DFT results

Task: estimate the r2SCAN+D3(BJ) result for Ti3InO [Cmmm].
Answer: density of states within about 0.2 eV of the Fermi level 0.661 states/eV per atom

Task: estimate the PET-MAD-S 1.6 (machine-learned potential) result for tetragonal BaAg2AuZn [No. 107].
Answer: lowest optical phonon at the zone centre (negative if imaginary) 50.58 cm⁻¹

Q: What does DFT-HSE06 give for orthorhombic Ga2Al2PSb3 [No. 42]?
A: The mean electron mass is 0.15 m_e.

Q: What does PET-MAD-S 1.6 (machine-learned potential) give for AgHg2InTe4 [I-42m]?
A: The bulk modulus is 40 GPa.

Q: What does DFT-PBEsol give for tetragonal Y3In [No. 123]?
A: The phonon-limited resistivity at 300 K is 80.1 μΩ cm.

Q: What does DFT-PBEsol give for Heusler Co2MnGa (+4.5% uniaxial strain along [111], other dimensions held)?
A: The net moment is 1.03 μB/atom.
When unstrained Co2MnGa (Fm-3m) is measured, the saturation moment per atom is 1.018 μB (single crystal, 5 K, SQUID magnetometry).

Task: estimate the DFT-r2SCAN result for tetragonal MgCoGa [No. 107].
Answer: energy of formation -0.10 eV/atom

Q: What does DFT-HSE06 give for tetragonal Ti2Mo [No. 139] (remark: without LO-TO splitting)?
A: The top optical phonon is 306 cm-1.

Q: What does DFT-PBEsol give for zinc-blende gallium(III) nitride [No. 216]?
A: The volume is 11.4 Å³/atom.
As measured, GaN (P63mc) has a volume of 11.52 Å³/atom (diffraction).

Q: What does PET-MAD-S 1.6 (machine-learned potential) give for tetragonal HfTiAg2 [No. 99] (remark: without LO-TO splitting)?
A: The top optical phonon is 242 cm-1.

Task: estimate the DFT-HSE06 result for tetragonal MgHf2Ti [No. 123].
Answer: lowest optical phonon at the zone centre (negative if imaginary) 79.68 cm⁻¹

Q: What does r2SCAN+rVV10 give for HfSn2S6 [R-3]?
A: The hole mass (harmonic mean over directions) is 0.705 m_e.

Q: What does PET-OMat-S (machine-learned potential) give for tetragonal RhNiCu6 [No. 123]?
A: The volume is 12.0 Å³/atom.

Task: estimate the DFT-HSE06 result for AlB2-type titanium diboride (-1.2% biaxial strain in the (10-10) plane) (remark: without LO-TO splitting).
Answer: top optical phonon 951 cm-1

Q: What does optB86b-vdW give for rhombohedral NiPtBr6 [No. 148] (remark: not the ground state)?
A: The largest spin moment on one atom is 1.221 μB.

Q: What does DFT-r2SCAN give for Ba2LaRuO6 [R-3] (-2% uniaxial strain along [11-20]) (remark: not the ground state)?
A: The net moment is 0.30 μB/atom.

Task: estimate the DFT-PBEsol result for tetragonal Ta2Mo3IrAl2 [No. 99].
Answer: elastic constant C33 348.1 GPa, elastic constant C44 74.92 GPa, Poisson's ratio (Hill average) 0.359, longitudinal speed of sound in a polycrystal 5.134 km/s, transverse speed of sound in a polycrystal 2.406 km/s and elastic Debye temperature 323.1 K

Task: estimate the DFT-PBEsol result for Al7P6As [R3m].
Answer: energy of formation -0.56 eV/atom

Q: What does PET-MAD-S 1.6 (machine-learned potential) give for tetragonal Li2RaGeSe4 [No. 121] (-1.6% biaxial strain in the (001) plane) (remark: without LO-TO splitting)?
A: The top optical phonon is 299 cm-1.

Q: What does MACE-MPA-0+D3(BJ) (machine-learned potential) give for As2S2Se [R3m] (remark: without LO-TO splitting)?
A: The top optical phonon is 327 cm-1.

Task: estimate the DFT-HSE06 result for trigonal CaSiSeO6 [No. 149].
Answer: bulk modulus 141 GPa

Task: estimate the r2SCAN0 result for orthorhombic Be2Hg2STe3 [No. 25] (-3% biaxial strain in the (001) plane).
Answer: theoretical smallest direct gap 1.769 eV

Q: What does PET-OMat-S (machine-learned potential) give for tetragonal ScNi2P2 [No. 139] (remark: without LO-TO splitting)?
A: The top optical phonon is 471 cm-1.

Q: What does MACE-MPA-0 (machine-learned potential) give for monoclinic Mg2Ge4S3Se3 [No. 8]?
A: The volume is 21.6 Å³/atom.